First-principles data

compound  space group  case  theory  remark  result  lab value
In6P2As3Sb  Pmm2, #25  Ge_{As} defect (site 1 of 2), 1 in 6  r²SCAN+D3(BJ)  -  calculated maximum gap around the Fermi energy 0.207 eV; calculated E_gap (HOMO-LUMO) 0.000 eV  -
Li2TlSbBr6  R-3, #148  Te_{Br} defect, 1 in 18  DD-PBE0  -  calculated maximum gap around the Fermi energy 1.893 eV; calculated E_gap (HOMO-LUMO) 1.623 eV; net μ_spin per cell 1 Bohr magnetons; highest spin magnetic moment among all atomic sites 0.541 Bohr magnetons  -
Ge7Si  P21/m, #11  -  HSE06  -  calculated maximum gap around the Fermi energy 0.505 eV; calculated E_gap (HOMO-LUMO) 0.505 eV  -
Zn3S2Se  P3m1, #156  neutral Se_{i} defect, 24-atom cell  r²SCAN  -  calculated maximum gap around the Fermi energy 1.593 eV; calculated E_gap (HOMO-LUMO) 1.593 eV  -
AgCuInGaSe4  I-4, #82  Hg_{In} defect, 1 in 4  HSE06  -  calculated maximum gap around the Fermi energy 0.963 eV; calculated E_gap (HOMO-LUMO) 0.000 eV  -
SnF3  Fm-3m  Pb substituting for Sn (site 2 of 2), 1 in 8  r²SCAN  -  calculated maximum gap around the Fermi energy 3.215 eV; calculated E_gap (HOMO-LUMO) 3.215 eV  -
VIn15Se16  P3m1, #156  -  HSE06+D3(BJ)  -  calculated maximum gap around the Fermi energy 1.232 eV; calculated E_gap (HOMO-LUMO) 1.232 eV; highest spin magnetic moment among all atomic sites 2.030 Bohr magnetons  -
Ti2Fe3Sb2  R3m  Bi substituting for Sb (13-fold site), 1 in 8  r²SCAN  -  calculated maximum gap around the Fermi energy 0.837 eV; calculated E_gap (HOMO-LUMO) 0.837 eV  -
boron nitride (BN)  P-6m2, #187  Au_{B} defect (site 1 of 2), 5.56% Au  vdW-DF2  -  calculated maximum gap around the Fermi energy 1.246 eV; calculated E_gap (HOMO-LUMO) 0.401 eV  undoped BN (P-6m2): optical gap 6.04 eV (deep-UV cryogenic micro-photoluminescence of the exciton)
CoS26  P1, #1  -  HSE06  -  calculated maximum gap around the Fermi energy 1.305 eV; calculated E_gap (HOMO-LUMO) 1.305 eV; highest spin magnetic moment among all atomic sites 1.364 Bohr magnetons  -
Cd4Hg2Se5Te  P3m1, #156  -  r²SCAN0  -  calculated maximum gap around the Fermi energy 1.243 eV; calculated E_gap (HOMO-LUMO) 1.243 eV  -
BaAgTeF  P4/nmm, #129  Cd_{Ag} defect, 25% Cd  DD-RSH-CAM  doubtful: a missing or small moment may come from starting with too little spin, or none  calculated maximum gap around the Fermi energy 1.909 eV; net μ_spin per cell 0.000 Bohr magnetons; highest spin magnetic moment among all atomic sites 0.000 Bohr magnetons  -
HfSn3S7Se  Cm, #8  neutral Vac_{Sn} defect (next to 4 S and 2 Se), 24-atom cell  HSE06+D3(BJ)  -  calculated maximum gap around the Fermi energy 0.549 eV; calculated E_gap (HOMO-LUMO) 0.549 eV  -
CaZnSbH  P3m1, #156  neutral Vac_{Zn} defect, 36-atom cell  HSE06  -  calculated maximum gap around the Fermi energy 1.403 eV; calculated E_gap (HOMO-LUMO) 0.000 eV  -
copper(I) tetracyanoborate (CuBC4N4)  P-43m, #215  Ir_{Cu} defect, 1 in 4  optB88-vdW  -  calculated maximum gap around the Fermi energy 2.699 eV; calculated E_gap (HOMO-LUMO) 2.699 eV  -
scheelite-type lutetium vanadate  I41/a, #88  -  B1WC  -  calculated maximum gap around the Fermi energy 4.016 eV; calculated E_gap (HOMO-LUMO) 4.016 eV  LuVO4 (I41/amd): band gap 3.79 eV (normal-incidence reflectance maximum)
In2Al3PAs4  R3m, #160  Ga_{In} defect (site 2 of 2), 1 in 8  r²SCAN  -  calculated maximum gap around the Fermi energy 1.165 eV; calculated E_gap (HOMO-LUMO) 1.165 eV  -
orthorhombic cesium lead trichloride  Pnma, #62  neutral Vac_{Cl} defect (site 1 of 2), 40-atom cell  HSE06  -  calculated maximum gap around the Fermi energy 2.329 eV; calculated E_gap (HOMO-LUMO) 0.000 eV  -
MgCd3Se3Te  P3m1, #156  Cl_{Se} defect (site 3 of 3), 1 in 12  HSE06  -  calculated maximum gap around the Fermi energy 0.894 eV; calculated E_gap (HOMO-LUMO) 0.000 eV  -
AgZn2GaO4  I-42m, #121  neutral Vac_{Zn} defect, 32-atom cell  HSE06  -  calculated maximum gap around the Fermi energy 1.655 eV; calculated E_gap (HOMO-LUMO) 0.000 eV  -
bismuth selenide iodide (BiSeI)  P21/m, #11  S_{I} defect, 1 in 8  HSE06+D3(BJ)  -  calculated maximum gap around the Fermi energy 1.844 eV; calculated E_gap (HOMO-LUMO) 0.000 eV  undoped BiSeI (Pnma): optical gap 1.28 eV (optical absorption)
GeSi6  R-3m  Sn substituting for Ge, 1 in 8  r²SCAN  -  calculated maximum gap around the Fermi energy 0.626 eV; calculated E_gap (HOMO-LUMO) 0.626 eV  -
AcFBrI  -  neutral Vac_{Ac} defect in a sheet, 36-atom cell  HSE06  -  calculated maximum gap around the Fermi energy 2.240 eV; calculated E_gap (HOMO-LUMO) 1.505 eV; net μ_spin per cell 1 Bohr magnetons; highest spin magnetic moment among all atomic sites 0.466 Bohr magnetons  -
MgCd4SeTe4  Cm, #8  As_{Te} defect (site 3 of 4), 1 in 12  r²SCAN  -  calculated maximum gap around the Fermi energy 1.205 eV; calculated E_gap (HOMO-LUMO) 0.000 eV  -
InGeI3  Cmcm  Tl substituting for In, 1 in 6  HSEsol  -  calculated maximum gap around the Fermi energy 2.287 eV; calculated E_gap (HOMO-LUMO) 2.287 eV  -
Ba3PAs  Cmmm, #65  Ge_{As} defect (4-fold site), 1 in 6  HSE06  -  calculated maximum gap around the Fermi energy 0.552 eV; calculated E_gap (HOMO-LUMO) 0.552 eV; net μ_spin per cell 1 Bohr magnetons; highest spin magnetic moment among all atomic sites 0.540 Bohr magnetons  -
SrIn2I4  C2/m, #12  -  r²SCAN  -  calculated maximum gap around the Fermi energy 2.509 eV; calculated E_gap (HOMO-LUMO) 2.509 eV  -
Na2HgSe2  I4/mmm, #139  neutral Hg_{Se} defect, 25-atom cell  HSE06  -  calculated maximum gap around the Fermi energy 1.377 eV; calculated E_gap (HOMO-LUMO) 1.377 eV  -
In8P5As3  Cm, #8  -  HSE06  -  calculated maximum gap around the Fermi energy 0.961 eV; calculated E_gap (HOMO-LUMO) 0.961 eV  -
KNaTa2O6  Amm2, #38  Ti_{Ta} defect, 1 in 6  HSE06  doubtful: the moment doesn't fit the electron count, so bands are partly filled on this k-mesh  calculated maximum gap around the Fermi energy 3.397 eV; calculated E_gap (HOMO-LUMO) 0.000 eV; net μ_spin per cell 0.500 Bohr magnetons; highest spin magnetic moment among all atomic sites 0.069 Bohr magnetons  -
In2Ga3As3Sb2  I-4m2, #119  -  r²SCAN0  -  calculated maximum gap around the Fermi energy 1.076 eV; calculated E_gap (HOMO-LUMO) 1.076 eV  -
zinc-blende gallium(III) phosphide  F-43m, #216  -  HSE06  -  calculated maximum gap around the Fermi energy 2.380 eV; calculated E_gap (HOMO-LUMO) 2.380 eV  band gap 2.26 eV (cubic, 300 K)